InKS (Pnma); PBEsol (remark: without LO-TO splitting); highest Γ-point phonon frequency 215 1/cm
HgTe (F-43m), +3% uniaxial strain along [111]; r2SCAN (remark: without LO-TO splitting); highest Γ-point phonon frequency 98 1/cm [experiment: HgTe (zinc blende, F-43m): highest zone-centre phonon 116 cm⁻¹ (film, 1.5 K, resonant Raman scattering)]
Cl5FRaSn (Cm); HSE06; calculated band gap Eg 3.9 eV
Ge2HfNbTa2 (Cmcm), under 5 GPa; r2SCAN; softest optical mode frequency at q = 0 (negative if unstable) -44.60 1/cm